DFT results

Within r2SCAN+rVV10, Y₈AsP₃Te₄ (R3̄m) (remark: metallic, and in good metals electrons carry most of the heat) is found to have a bulk/shear modulus ratio of 1.54, a longitudinal sound velocity of 5.10 km/s, a vt of 3.01 km/s, an average speed of sound of 3.33 km/s, a Debye temperature TD of 335 K and a minimum phonon thermal conductivity of 0.71 W m-1 K-1.
Within r2SCAN+rVV10, BaAgNbS₄ (P2₁/m) is found to have a bulk/shear modulus ratio of 2.33, a longitudinal sound velocity of 3.36 km/s, a vt of 1.76 km/s, an average speed of sound of 1.96 km/s, a Debye temperature TD of 199 K and a minimum phonon thermal conductivity of 0.44 W m-1 K-1.
TiNbO₄ (P2₁/c) was studied in r2SCAN+U, where its bulk/shear modulus ratio equals 2.18, its longitudinal sound velocity equals 8.31 km/s, its vt equals 4.44 km/s, its average speed of sound equals 4.96 km/s, its Debye temperature TD equals 656 K and its minimum phonon thermal conductivity equals 1.9 W m-1 K-1.
Within r2SCAN+rVV10, Sr₄As₂Te (Fd3̄m) is found to have a bulk/shear modulus ratio of 5.03, a longitudinal sound velocity of 3.27 km/s, a vt of 1.30 km/s, an average speed of sound of 1.47 km/s, a Debye temperature TD of 127 K and a minimum phonon thermal conductivity of 0.27 W m-1 K-1.
Within r2SCAN meta-GGA, Y₃Ga (Immm) (remark: metallic, and in good metals electrons carry most of the heat) is found to have a bulk/shear modulus ratio of 1.37, a longitudinal sound velocity of 4.49 km/s, a vt of 2.73 km/s, an average speed of sound of 3.01 km/s, a Debye temperature TD of 296 K and a minimum phonon thermal conductivity of 0.60 W m-1 K-1.
Within r2SCAN meta-GGA, Sc₄MgCu (P4/mmm) (remark: metallic, and in good metals electrons carry most of the heat) is found to have a bulk/shear modulus ratio of 1.69, a longitudinal sound velocity of 5.63 km/s, a vt of 3.24 km/s, an average speed of sound of 3.59 km/s, a Debye temperature TD of 383 K and a minimum phonon thermal conductivity of 0.86 W m-1 K-1.
Within r2SCAN meta-GGA, Y₃Zn₃Si₂ (Cmcm) (remark: metallic, and in good metals electrons carry most of the heat) is found to have a bulk/shear modulus ratio of 1.52, a longitudinal sound velocity of 5.41 km/s, a vt of 3.21 km/s, an average speed of sound of 3.55 km/s, a Debye temperature TD of 384 K and a minimum phonon thermal conductivity of 0.87 W m-1 K-1.
Within r2SCAN meta-GGA, CuAuS (Cmcm) is found to have a bulk/shear modulus ratio of 6.04, a longitudinal sound velocity of 3.26 km/s, a vt of 1.20 km/s, an average speed of sound of 1.36 km/s, a Debye temperature TD of 148 K and a minimum phonon thermal conductivity of 0.42 W m-1 K-1.
Within r2SCAN meta-GGA, SiO2 (Cc) is found to have a bulk/shear modulus ratio of 0.89, a longitudinal sound velocity of 4.90 km/s, a vt of 3.29 km/s, an average speed of sound of 3.59 km/s, a Debye temperature TD of 434 K and a minimum phonon thermal conductivity of 1.1 W m-1 K-1. Measurements on SiO2 (C2/c) find a mean speed of sound of 5.042 km/s (measured elastic constants). Measurements on SiO2 (amorphous) find a longitudinal speed of sound of 5.95 km/s and a transverse speed of sound of 3.76 km/s. Measurements on SiO2 (quartz, P3121) find a Debye temperature of 570 K (298 K, from elastic constants, from room-temperature elastic constants).
Sc₂Zr₂Rh₃ (R3̄m) was studied in r2SCAN meta-GGA (remark: metallic, and in good metals electrons carry most of the heat), where its bulk/shear modulus ratio equals 2.51, its longitudinal sound velocity equals 5.22 km/s, its vt equals 2.66 km/s, its average speed of sound equals 2.98 km/s, its Debye temperature TD equals 332 K and its minimum phonon thermal conductivity equals 0.82 W m-1 K-1.
zircon-type HfSiO₄ was studied in r2SCAN meta-GGA, where its bulk/shear modulus ratio equals 2.08, its longitudinal sound velocity equals 7.49 km/s, its vt equals 4.06 km/s, its average speed of sound equals 4.53 km/s, its Debye temperature TD equals 610 K and its minimum phonon thermal conductivity equals 1.8 W m-1 K-1.
Sr₂Sc₂O₅ (P4/mmm) was studied in r2SCAN meta-GGA, where its bulk/shear modulus ratio equals 3.37, its longitudinal sound velocity equals 6.23 km/s, its vt equals 2.87 km/s, its average speed of sound equals 3.24 km/s, its Debye temperature TD equals 396 K and its minimum phonon thermal conductivity equals 1.1 W m-1 K-1.